First-principles data

Formula, Space group, System, Theory, Remark, Result, expt.
In3Al3P3Sb2As, Aem2, -, r²SCAN, doubtful: the gap is so narrow that the bands may be inverted, average electron effective mass 0.33 m₀, -
CoCuAl6, "P-6m2, no. 187", -, LDA, -, V/N 14.1 Å³/atom, -
KLi2F3, "Immm, no. 71", pressurized to 4.5 GPa, HSE06+D3(BJ), -, calculated band gap 9.37 eV, -
Ga3N2As, "I-4m2, no. 119", -1.5% equibiaxial strain in (100), GGA-PBE, -, c-axis lattice parameter 14.53 angstrom; D_calc 5.819 g/cm³; average distance from each atom to its closest neighbor 2.079 angstrom; shortest Ga–neighbor distance in the first coordination shell 2.003 angstrom; maximum distance from Ga to its first-shell neighbors 2.049 angstrom; ε_⊥ (normal to the (100) plane) 1.178 %, -
GeSb2S4, -, "atomically thin sheet, uniaxial strain of -2.4% in the sheet plane, transverse to the shortest primitive vector", r2SCAN+rVV10, doubtful, valence band maximum below the vacuum level 5.11 eV, -
In2GaAs3, "P3m1, no. 156", "P3m1-ordered, unlike-pair fraction 33%", LDA, -, ΔH_f -0.21 eV/atom, -
Sc2GaAlN4, "P4/mmm, no. 123", -, PET-MAD-S 1.6 (machine-learned potential), -, V/N 10.2 Å³/atom, -
MnPS3, "C2/m, no. 12", -, optB88-vdW, -, maximum spin magnetic moment on a single atom 4.234 μ_B, "ordered moment = 4.43 μB (for Mn, by neutron diffraction)"